We ran MACE-MPA-0 (machine-learned potential) on Al2In3As3Sb2 in R3m ((10-10) biaxial strain, ε = +1.5%) (remark: without LO-TO splitting) and found that its top zone-centre optical mode is 316 cm-1.
When unstrained AlN (P63mc) is measured, the volume is 10.43 Å³/atom (diffraction). When cubic aluminum nitride in F-43m (uniaxially strained by +0.75% along [111]) is calculated with LDA, the atomic volume is 10.4 Å³/atom.
We ran PBEsol on In3NAs2 in P3m1 (uniaxially strained by -1.5% along [0001]) and found that its a-axis length is 4.045 angstrom, its lattice constant c is 9.928 angstrom, its theoretical density is 5.999 g cm⁻³, its mean NN distance is 2.392 angstrom, its minimum first-shell distance around As is 2.553 angstrom and its longest center-to-vertex distance in the As coordination polyhedron is 2.620 angstrom.
We ran vdW-DF3-opt2 on Al4Sb3As in R-3m and found that its atomic volume is 22.3 Å³/atom.